Simulation summary

[PBEsol] CuAu-ordered GaP0.5As0.5, germanium at the gallium position, with 6.25% germanium: a-axis length = 3.933 Å, lattice parameter c = 5.565 Å, mean dopant–neighbour distance over the 4 closest atoms = 2.444 Å, change in cell volume per atom = 0.883 %
[PBEsol] Zn5MgO6 (space group P3m1, no. 156), lithium at the zinc position (site 4 of 5), site fraction 1/15: a-axis length = 3.236 Å, lattice parameter c = 15.55 Å, mean dopant–neighbour distance over the 4 closest atoms = 1.986 Å, change in cell volume per atom = -0.905 %
[AM05] GeNiSi (space group F-43m, no. 216), (110) surface plane, 5.9 Å slab: WF = 4.7 eV
[PET-OMat-S (machine-learned potential)] Li2HfWO6 (space group R3): cell volume per atom = 11 Å³ per atom
[LDA] Y2La4O9 (space group C2/m, no. 12), (001) surface plane, 8.8 Å slab (remark: doubtful: it includes the strain energy of another functional's geometry): surface energy γ = 0.8 J m-2
[LDA] aluminium nitride (space group P-6m2, no. 187) (remark: doubtful: it relaxed to a cell whose proportions differ from the given one's by over 8%): cell volume per atom = 11 Å³ per atom; vs experiment: AlN (P63mc): volume = 10.43 Å³/atom (diffraction)
[MACE-MPA-0+D3(BJ) (machine-learned potential)] Zn2GaAl2InO8 (space group C2/m): aggregate shear-wave velocity VS = 3.778 km s⁻¹, θD from elastic constants = 570.5 K
[rSCAN] lithium nitride hydride (space group I4_1/a, no. 88), (001) surface plane, 9.8 Å slab: calculated band gap = 1.1 eV